MnP-type NiSi (Pnma), -1.5% biaxial strain in the (100) plane, other dimensions held by DFT (LDA) → DOS within ~0.2 eV of E_F 0.247 states/eV per atom, strain energy 7.670 meV/atom, ⟨σ_∥⟩ (tension positive) -7.349 GPa
cubic rubidium hexafluorosilicate, under uniaxial strain of +0.5% in the [001] direction by DFT (PBE) (remark: without LO-TO splitting) → maximum zone-center phonon frequency (no LO-TO splitting) 686 1/cm [measured: unstrained Rb2SiF6 (Fm-3m): highest zone-centre phonon 732 cm⁻¹ (powder, infrared absorption in Nujol mull)]
AuCu2 (P-3m1) by DFT (LDA) → DOS within ~0.2 eV of E_F 0.289 states/eV per atom, average v_F 10.64 10⁵ m/s
In3AlGa2P3As3 (P31m), +0.5% biaxial strain in the (0001) plane by DFT (PBE) → V/N 25.2 Å³ per atom
TiNbN₂ (C2/m), under uniaxial strain of -0.75% in the [010] direction by DFT (PBEsol) → DOS within ~0.2 eV of E_F 0.417 states/eV per atom, strain energy 0.748 meV/atom, tension-positive uniaxial stress -2.977 GPa
LuAgSe₂ (P2₁2₁2₁), uniaxial [100] strain of +2.4%, laterally clamped by HSE06@PBE → calculated energy band gap 2.22 eV
Cs₂CoS₂ (Ibam) by DFT (PBEsol) → V/N 29.7 Å³ per atom
InGaNAs (R3m), under biaxial strain of +2% in the (112̄0) plane by DFT (LDA) → cell parameter along the c axis 19.96 Å, mass density 6.160 g/cc, ⟨d_NN⟩ 2.217 Å, shortest As nearest-neighbour distance 2.521 Å, distance from As to its farthest first-shell neighbor 2.553 Å, perpendicular strain ε_⊥ along the (112̄0) normal -2.757 %
Ge4N4OS (Cm), -3% biaxial strain in the (001) plane by DFT (PBEsol) → electron effective mass m* 0.30 m₀
Cd₃S₂Te (P3m1), under biaxial strain of -3% in the (0001) plane by DFT (PBE) → strain energy 14.27 meV/atom, ⟨σ_∥⟩ (tension positive) -2.587 GPa
sodium manganese dioxide (NaMnO₂) (P1̄), under biaxial strain of -3.6% in the (001) plane by DFT (PBEsol) → net magnetization 0.00 μB per atom
tetragonal lead titanate, under biaxial strain of -0.8% in the (110) plane by DFT (LDA) → V/N 12.0 Å³ per atom [measured: unstrained PbTiO3 (P4mm): volume 12.67 Å³/atom (158 K, diffraction)]
Sr₈RuMn₃O₁₆ (I4/mmm) by DFT (r2SCAN) → largest on-site spin moment 3.250 Bohr magnetons
Cu₂Ni₃SbO₈ (R3̄m) by CHGNet 0.3.0 (machine-learned potential) → V/N 10.9 Å³ per atom
cupric oxide (CuO) (P6₃/mmc) by DFT (PBEsol) → V/N 12.4 Å³ per atom [measured: CuO (C2/c): volume 10.13 Å³/atom (diffraction)]
BaNiS2 (P4/nmm), +2% uniaxial strain along [110] by MS2 → calculated energy band gap 0.00 eV
Ga2NAs (P3m1), -1.2% biaxial strain in the (0001) plane by DFT (PBEsol) → DOS within ~0.2 eV of E_F 0.143 states/eV per atom, strain energy 3.110 meV/atom, ⟨σ_∥⟩ (tension positive) -2.465 GPa
ordered Sn₀.₅Ge₀.₅ (Imm2), under uniaxial strain of +1.2% in the [010] direction by DFT (PBEsol) → DOS within ~0.2 eV of E_F 0.097 states/eV per atom, strain energy 0.883 meV/atom, tension-positive uniaxial stress 0.869 GPa
ordered K₀.₅Li₀.₅S (P3m1) by DFT (LDA) → electron effective mass m* 0.46 m₀
GaAl₂Sb₃ (Imm2), under uniaxial strain of +2% in the [010] direction by DFT (PBE) → length of lattice vector a 4.406 Å, unit cell dimension b 13.47 Å, cell parameter along the c axis 6.163 Å, mass density 4.438 g/cc, ⟨d_NN⟩ 2.697 Å, shortest Ga nearest-neighbour distance 2.696 Å
CuAu-I ordered InGaAs2 (P-4m2), +1.5% biaxial strain in the (001) plane by hybrid DFT (HSE06) → calculated energy band gap 0.28 eV [measured: Ga0.5In0.5As (alloy): band gap 0.8 eV (polycrystal, 100 K, direct, n = 5e16 to 2.5e18 cm-3, photoconductivity)]
face-centered cubic magnesium by DFT (PBE) → V/N 22.9 Å³ per atom [measured: Mg (P63/mmc): volume 23.79 Å³/atom (diffraction)]
BaCaTi2O6 (P4/mmm), -1.5% biaxial strain in the (001) plane by DFT (PBEsol) (remark: doubtful) → strain energy 7.104 meV/atom
Ge₄S₂SeTe (Pm), under biaxial strain of +2% in the (001) plane by rev-vdW-DF2 (remark: doubtful) → strain energy 4.767 meV/atom
Mo₂Ru₃ (P3̄m1) by DFT (PBEsol) → V/N 14.2 Å³ per atom
Zr5Al2C3 (R-3m) by PET-OMat-S (machine-learned potential) → V/N 16.6 Å³ per atom
Pt4GeSi3 (Pm) by DFT (PBE) → DOS within ~0.2 eV of E_F 0.229 states/eV per atom
Tl₄PbTe₃ (I4/mcm), +2.25% biaxial strain parallel to (001), zero out-of-plane strain by PBE0 → calculated minimum vertical band gap 1.295 eV [measured: unstrained Tl4PbTe3 (tetragonal, I4/mcm): band gap 0.19 eV (single crystal, ellipsometry / UV-vis diffuse reflectance)]
Au₅Sb (R32), under biaxial strain of -0.8% in the (0001) plane by DFT (PBEsol) → V/N 18.0 Å³ per atom
Al₄NAs₃ (Pmm2) by GFN1-xTB (tight binding) → V/N 18.6 Å³ per atom
InGaAl₂Sb₄ (P4̄m2), under uniaxial strain of +1% in the [110] direction by DFT (PBE) → strain energy 0.475 meV/atom, tension-positive uniaxial stress 0.498 GPa
ordered AlAs₀.₇₅P₀.₂₅ (P4̄3m) by DFT (PBEsol) → lowest optical phonon frequency at Γ (imaginary shown as negative) 91.41 1/cm